First-principles data

When monoclinic HfO2 (P21/c) is calculated with optB88-vdW, the E_form is -4.0 eV/atom. When it is measured, the formation enthalpy is -1145 kJ/mol (298 K, Barin thermochemical tables).

We ran rev-vdW-DF2 on Ge2Sc2Te5 (P-3m1) and found that its E_form is -0.7 eV/atom.

We ran rSCAN on a two-dimensional structure of WHfSe4 and found that its WF is 5.8 eV.

When body-centered tetragonal In is calculated with DFT (PBEsol), the crystallographic density D_x is 7.452 g/cm^3 and the avg. NN distance r_NN is 3.277 angstrom. When it is measured, the density is 7.31 g/cm³ (A6, 298 K).

We ran DFT (PBEsol) on CaPd5 (P6/mmm) (with the lattice vectors of SrPd5) and found that its electronic DOS in a window of about ±0.2 eV centered on the Fermi energy is 0.866 states/eV per atom.

We ran DFT (PBE) on vacancy-ordered double perovskite Rb2TeCl6 (Fm-3m) (-2.4% isotropic strain within the (001) plane) and found that its mean atomic volume is 32 Å3/atom. As measured, unstrained Rb2TeCl6 (Fm-3m) has a volume of 29.77 Å³/atom (diffraction).

When Zr4C3N (Pm-3m) is calculated with DFT (PBEsol), the electronic DOS in a window of about ±0.2 eV centered on the Fermi energy is 0.205 states/eV per atom, the isotropic shear modulus μ (Hill approximation) is 183.7 GPa, the Young's modulus (Voigt–Reuss–Hill average) is 441.2 GPa, the C11 is 526.6 GPa, the C12 is 105.5 GPa and the C44 is 167.7 GPa.

When Mn6AgZnN2 (P4/mmm) (under uniaxial strain of +2% in the [110] direction) is calculated with DFT-LDA, the average Poisson strain is -0.606 %.

When Si2N2O (Cmc2_1) (+1% isotropic strain within the (001) plane) is calculated with PBE0@PBE, the theoretical band gap E_g is 7.0 eV.

We ran DFT (PBE) on HfNb2N3 (P-3m1) and found that its electronic DOS in a window of about ±0.2 eV centered on the Fermi energy is 0.413 states/eV per atom.

When rock-salt InSb (Fm-3m) (+0.5% biaxial strain in the (001) plane) is calculated with r2SCAN meta-GGA, the electronic DOS in a window of about ±0.2 eV centered on the Fermi energy is 0.612 states/eV per atom, the average Fermi velocity is 9.788 10⁵ m/s, the elastic strain energy is 0.567 meV/atom and the direction-averaged in-plane stress σ_ip (positive for tension) is 0.602 GPa.

When Lu4S5O (Cm) is calculated with DFT (PBEsol), the theoretical lowest direct band-gap energy E_dir is 2.155 eV.